DFT results

At the optB88-vdW level, monoclinic GaAlY₄N₆ (#12) shows a formation energy from the elements of -1.63 eV per atom.

At the M05 level, monoclinic AlScB₂N₄ (#6) shows a computed minimum direct energy gap of 4.648 eV.

According to PBEsol, hexagonal PtCuTi (#194) (cell parameters taken from TiIrPt) has a density of states within about 0.2 eV of the Fermi energy of 0.783 states/eV per atom, a ħω_p (directional average) of 4.892 eV, an in-plane Drude plasma frequency of 4.015 eV, a Drude plasma energy ħω_p along the c axis of 6.289 eV, a direction-averaged ρλ of 8.954 10⁻¹⁶ Ω m² and a resistivity–mean free path product in the basal plane of 12.63 10⁻¹⁶ Ω m².

At the MACE-MPA-0 (machine-learned potential) level, CsRb5Cl2Br4 (C2/m) shows a G_VRH of 6.39 GPa, a modulus of elasticity (Hill average) of 16.34 GPa, a highest Γ-point phonon frequency of the simulation cell of 105.3 cm^-1, a formation energy referenced to the Immm phases of Cs₃ClBr₂ and Rb₃ClBr₂ of 3.084 meV per atom, a Voigt-Reuss-Hill Poisson ratio ν_VRH of 0.279 and a longitudinal sound speed in the polycrystalline material of 2.579 km/s.

At the vdW-DF-cx level, tetragonal B₅N₂P₂As (#119) (uniaxial strain ∥ [001]: -1%) shows a computed Eg of 0.28 eV.

At the optB86b-vdW level, orthorhombic PbAg₂STe₂ (#36) (cell parameters taken from Ag₂GeSTe₂) shows a density of states within about 0.4 eV of the Fermi energy of 0.453 states/eV per atom.

According to SCAN, Mg2InSbO6 (R3) (remark: doubtful) has a hole conductivity effective mass (directional harmonic mean) of 2.856 m0.

At the r2SCAN level, monoclinic SnLa₄Ge₃ (#8) (-3% (010) biaxial strain, out-of-plane dimension fixed) shows a mean distance to the closest neighbouring atom of 2.920 Å, a shortest Sn–neighbor distance in the first coordination shell of 2.816 Å and a maximum distance from Sn to its first-shell neighbors of 2.816 Å.

At the SevenNet-l3i5 (machine-learned potential) level, monoclinic Ti₃Ba₂O₈ (#12) shows an average volume per atom of 14.9 Å³ per atom.

According to PBEsol, tetragonal AuNbTiHf (#99) has a density of states within about 0.2 eV of the Fermi energy of 1.012 states/eV per atom, a mean Fermi velocity ⟨vF⟩ of 3.544 10⁵ m/s, a G_VRH of 44.84 GPa, a modulus of elasticity (Hill average) of 122.4 GPa, a c11 of 184.0 GPa and a c12 of 147.3 GPa.

At the mBEEF level, Hf2S (P63/mmc) (-1.2% biaxial strain in the (10-10) plane) (remark: doubtful) shows a density of states within about 0.2 eV of the Fermi energy of 0.400 states/eV per atom.

At the LDA level, Zr3Cu (P4/mmm) shows a density of states within about 0.2 eV of the Fermi energy of 0.850 states/eV per atom.

According to SOGGA11, trigonal Sn₂GeSe₃ (#156) (+1.6% (112̄0) biaxial strain) (remark: doubtful: differences from other cells or methods may come from unequal k-meshes, smearings or other settings) has a wavenumber of the lowest-lying optical phonon at the Brillouin zone centre (negative if imaginary) of 73.62 cm^-1.

At the AM05 level, tetragonal GaV₄Ge (#123) shows a formation energy from the elements of -0.31 eV per atom.

At the EAM (force field) level, tetragonal MoWTa₂ (#99) shows a K0 of 232 GPa.

According to rMGGAC, rhombohedral CdMgO₂ (#166) has a computed minimum direct energy gap of 2.669 eV.

According to PBEsol, trigonal Al₂SrC₂ (#164) (remark: doubtful) has a c-axis lattice thermal conductivity at 300 K of 13.51 W/m·K.

According to r2SCAN, orthorhombic Hf₂SiGe (#38) (cell parameters taken from Ti₂SiGe) has an e-ph coupling constant of 0.135 and an electron mean free path at 300 K of 26.16 nm.

At the r2SCAN level, tetragonal GaInZrY (#99) shows a density of states within about 0.2 eV of the Fermi energy of 0.822 states/eV per atom, a ħω_p (directional average) of 4.226 eV, an in-plane Drude plasma frequency of 4.602 eV, a Drude plasma energy ħω_p along the c axis of 3.350 eV, a direction-averaged ρλ of 13.61 10⁻¹⁶ Ω m² and a resistivity–mean free path product in the basal plane of 11.35 10⁻¹⁶ Ω m².

According to HSE06, rhombohedral Cd₃Mg₂Te₅ (#160) (-2% (101̄0) biaxial strain) has a unit cell dimension c of 55.27 Å, a D_calc of 5.004 g cm⁻³, a mean distance to the closest neighbouring atom of 2.792 Å, a shortest Te–neighbor distance in the first coordination shell of 2.770 Å, a maximum distance from Te to its first-shell neighbors of 2.830 Å and a relative change in the (101̄0) interplanar spacing of 1.952 %.

At the r2SCAN level, tetragonal Mg₂Au₂Y (#139) shows an out-of-plane (c-axis) ρλ product of 11.60 10⁻¹⁶ Ω m².

At the optB88-vdW level, triclinic AuN₂Te (#2) (remark: doubtful) shows a hole conductivity effective mass (directional harmonic mean) of 1.958 m0.

According to LDA, TiRuPtAl (P4mm) has a density of states within about 0.2 eV of the Fermi energy of 0.513 states/eV per atom and a mean Fermi velocity ⟨vF⟩ of 3.051 10⁵ m/s.

At the GAM level, AgMnO2 (P2/c) shows a density of states within about 0.4 eV of the Fermi energy of 0.348 states/eV per atom and a highest spin moment of any atom of 3.132 μ_B.

According to r2SCAN, KAs4O6Br (P6/mmm) has an average volume per atom of 18.1 Å³ per atom. Experiment gives KAs4O6Br (P6/mmm) a volume of 17.91 Å³/atom (diffraction).

At the mTASK level, rhombohedral SnCaSe₂ (#166) shows a hole conductivity effective mass (directional harmonic mean) of 0.295 m0.

According to GFN1-xTB (tight binding), monoclinic BAl₃P₃As (#6) has a K0 of 82 GPa.

According to HSE06, orthorhombic Zn₆Cu₂Ag₂LuLa (#44) has a formation energy from the elements of -0.27 eV per atom.

According to LDA, trigonal AlGaScN₃ (#156) has an electron effective mass m* of 0.45 m0.

According to SevenNet-l3i5 (machine-learned potential), orthorhombic Zn₂Cd₃S₄Te (#44) has a Debye temperature from elastic constants of 221.0 K.

According to PBEsol, tetragonal Ga₃AuSr (#107) has a density of states within about 0.2 eV of the Fermi energy of 0.342 states/eV per atom, a G_VRH of 31.74 GPa, a modulus of elasticity (Hill average) of 82.58 GPa, a c11 of 106.7 GPa, a c12 of 34.96 GPa and a c13 of 57.71 GPa.

According to PET-MAD-S 1.6 (machine-learned potential), trigonal Ag₃RbSe₂ (#164) has a wavenumber of the lowest-lying optical phonon at the Brillouin zone centre (negative if imaginary) of 42.40 cm^-1.